Calculated properties

1. h-BN [P63/mmc]: DFT-LDA mean atomic volume 8.6 A^3/atom [experiment: volume 9.04 Å³/atom (diffraction)]
2. VW$_2$ [I4/mmm], (001) surface, 4.6 Å thick film: DFT-LDA E$_{vac}$ − E$_F$ 3.43 eV
3. Cs2NiCl5 [I4mm], (100) surface, 14.4 Å film: HSE06 hybrid DFT electron affinity χ 5.60 eV
4. PrSF [P4/nmm]: GAM magnetic moment 0.67 μ_B/atom
5. PdAuIn$_2$ [Fm$\bar{3}$m]: r2SCAN meta-GGA density of states within about 0.2 eV of the Fermi energy 0.235 states/eV per atom, average electron speed at the Fermi level 12.03 10⁵ m/s
6. AgAlO2 [Pna21], Ge substituting for Ag, 1 in 8: mBJ calculated largest energy gap near the Fermi level 2.511 eV, calculated HOMO-LUMO gap 0.000 eV [experiment: AgAlO2 (Pna21): optical gap 2.8 eV (give or take 0.1, at an unstated temperature, by diffuse reflectance, on a powder)]
7. alpha-OsP4 [P21/c], (010) surface, 14.0 Å film: r2SCAN+SOC (remark: doubtful: it includes the strain energy of another functional's geometry) surface energy per unit area 1.63 J/m2
8. Ti$_3$Al [P6$_3$/mmc], gold substitutional on aluminum (Au$_{\mathrm{Al}}$), 1 out of 6: LAK (remark: doubtful: it includes the strain energy of another functional's geometry) ΔE$_{sub}$ 0.78 eV